{"formula": "Au3TaSe4", "sg": "P-43m", "case": "vanadium-for-Ta substitution, 1-in-4 replacement", "xc": "EV93", "computed largest E_g near the Fermi energy [eV]": 0.844, "computed energy gap between occupied and unoccupied states [eV]": 0.844}
{"formula": "ordered Cd0.75Hg0.25S", "sg": "Pm", "case": "Mn-for-Cd substitution (site 2 of 3), 1-in-12 replacement", "xc": "DD-PBE0", "computed largest E_g near the Fermi energy [eV]": 1.661, "computed energy gap between occupied and unoccupied states [eV]": 1.661, "cell spin magnetic moment [μB]": 5, "largest on-site spin moment [μB]": 4.404}
{"formula": "silver bichromate (Ag2Cr2O7)", "sg": "C2/m", "case": "Pb-for-Ag substitution, 1-in-6 replacement", "xc": "r2SCAN", "computed largest E_g near the Fermi energy [eV]": 0.878, "computed energy gap between occupied and unoccupied states [eV]": 0.000}
{"formula": "BeCdGe2As4", "sg": "I-4", "case": "Si-for-Ge substitution (site 1 of 2), 1-in-10 replacement", "xc": "DSH", "computed largest E_g near the Fermi energy [eV]": 1.121, "computed energy gap between occupied and unoccupied states [eV]": 1.121}
{"formula": "BaH4O2I2", "sg": "C2/c", "xc": "DD-r²SCANH", "computed largest E_g near the Fermi energy [eV]": 6.108, "computed energy gap between occupied and unoccupied states [eV]": 6.108}
{"formula": "In2Al5As6Sb", "sg": "Cm", "case": "neutral As-on-In antisite (next to 1 As and 3 Sb), 42-atom supercell", "xc": "r²SCAN+rVV10", "computed largest E_g near the Fermi energy [eV]": 0.640, "computed energy gap between occupied and unoccupied states [eV]": 0.640}
{"formula": "BaCu2O2", "sg": "I41/amd", "case": "Na-for-Ba substitution, 1-in-6 replacement", "xc": "r²SCAN+D3(BJ)+SOC", "computed largest E_g near the Fermi energy [eV]": 1.789, "computed energy gap between occupied and unoccupied states [eV]": 0.000}
{"formula": "ordered W0.25Mo0.75S0.75Se1.25", "sg": "P1", "case": "neutral Se-on-S antisite (site 3 of 3), 24-atom supercell", "xc": "vdW-DF-cx", "computed largest E_g near the Fermi energy [eV]": 0.966, "computed energy gap between occupied and unoccupied states [eV]": 0.966}
{"formula": "cubic barium tin oxide", "sg": "Pm-3m", "xc": "SCAN", "computed largest E_g near the Fermi energy [eV]": 1.410, "computed energy gap between occupied and unoccupied states [eV]": 1.410, "experiment": "band gap = 2.95 eV (cubic perovskite, single crystal, optical transmission)"}
{"formula": "MgZn5S2Se4", "sg": "Cm", "case": "neutral Mg-on-Zn antisite (site 5 of 5), 24-atom supercell", "xc": "HSE06", "computed largest E_g near the Fermi energy [eV]": 2.807, "computed energy gap between occupied and unoccupied states [eV]": 2.807}
{"formula": "RbFeS2", "sg": "Immm", "case": "Mg-for-Fe substitution, 1-in-8 replacement", "xc": "DSH", "computed largest E_g near the Fermi energy [eV]": 2.696, "computed energy gap between occupied and unoccupied states [eV]": 0.618, "cell spin magnetic moment [μB]": 4, "largest on-site spin moment [μB]": 4.135}
{"formula": "Ga4AlAs5", "sg": "I-4m2", "case": "Te substituting for As (site 1 of 3), 1 in 15", "xc": "HSE06", "computed largest E_g near the Fermi energy [eV]": 1.360, "computed energy gap between occupied and unoccupied states [eV]": 0.000, "experiment": "Al0.2Ga0.8As (alloy, F-43m): band gap = 1.76 eV (film, low temperature, -400 mV bias, photocurrent onset)"}
{"formula": "Cd4Hg3Te7", "sg": "P1", "case": "neutral missing Hg atom (site 3 of 3), 28-atom supercell", "xc": "HSE06", "computed largest E_g near the Fermi energy [eV]": 0.968, "computed energy gap between occupied and unoccupied states [eV]": 0.000}
{"formula": "Cs2Sn2O3", "sg": "R-3m", "xc": "HSE06", "computed largest E_g near the Fermi energy [eV]": 1.689, "computed energy gap between occupied and unoccupied states [eV]": 1.689}
{"formula": "barium indate (Ba2In2O5)", "sg": "C2/m", "case": "Pb-for-In substitution, 1-in-8 replacement", "xc": "HSE06", "computed largest E_g near the Fermi energy [eV]": 1.110, "computed energy gap between occupied and unoccupied states [eV]": 0.760, "cell spin magnetic moment [μB]": 1, "largest on-site spin moment [μB]": 0.264, "experiment": "Ba2In2O5 (Ima2): optical gap = 2.94 eV (at an unstated temperature, by diffuse reflectance spectroscopy, on a polycrystal)"}
{"formula": "Mg2ZnTe3", "sg": "Cc", "case": "I substituting for Te (site 2 of 3), 16.7% I", "xc": "SOGGA", "computed largest E_g near the Fermi energy [eV]": 1.277, "computed energy gap between occupied and unoccupied states [eV]": 0.000}
{"formula": "Cs2RuCl2Br4", "sg": "I4/mmm", "xc": "HSE12s", "remark": "doubtful", "computed largest E_g near the Fermi energy [eV]": 1.992, "computed energy gap between occupied and unoccupied states [eV]": 1.992}
{"formula": "germanium(IV) sulfide (GeS2)", "sg": "P42/nmc", "xc": "mBJ", "computed largest E_g near the Fermi energy [eV]": 2.151, "computed energy gap between occupied and unoccupied states [eV]": 2.151, "experiment": "GeS2 (phase not stated): band gap = 3.4 eV"}
{"formula": "NaHf2VF11", "sg": "C2/m", "case": "neutral F vacancy (site 1 of 5), 30-atom cell", "xc": "WC", "computed largest E_g near the Fermi energy [eV]": 5.085, "computed energy gap between occupied and unoccupied states [eV]": 0.974}
{"formula": "Ge7S2Se2Te3", "sg": "Cm", "case": "neutral missing Se atom (site 1 of 2), 56-atom supercell", "xc": "DD-PBE0", "computed largest E_g near the Fermi energy [eV]": 0.511, "computed energy gap between occupied and unoccupied states [eV]": 0.511}
{"formula": "scheelite-type scandium vanadate", "case": "Te-for-Sc substitution, 1-in-10 replacement", "xc": "PBEsol", "computed largest E_g near the Fermi energy [eV]": 1.940, "computed energy gap between occupied and unoccupied states [eV]": 0.000, "experiment": "undoped ScVO4 (I41/amd): optical gap = 3.49 eV (77 K, lowest band of the luminescence excitation spectrum)"}
{"formula": "stannite-type CZGS", "xc": "PBE0-1/3", "computed largest E_g near the Fermi energy [eV]": 3.150, "computed energy gap between occupied and unoccupied states [eV]": 3.150, "experiment": "band gap = 2.25 eV (stannite, 300 K, direct)"}
{"formula": "cubic nickel monoxide", "case": "H-for-O substitution, 1-in-16 replacement", "xc": "r²SCANh", "remark": "not the ground state", "computed largest E_g near the Fermi energy [eV]": 1.753, "cell spin magnetic moment [μB]": 31, "largest on-site spin moment [μB]": 1.734, "experiment": "undoped NiO (rock salt, Fm-3m): band gap = 3.7 eV"}
{"formula": "Ba2CoSi2O7", "sg": "C2/c", "case": "neutral H at an interstitial site, 24-atom supercell", "xc": "MGGAC", "computed largest E_g near the Fermi energy [eV]": 0.765, "computed energy gap between occupied and unoccupied states [eV]": 0.765}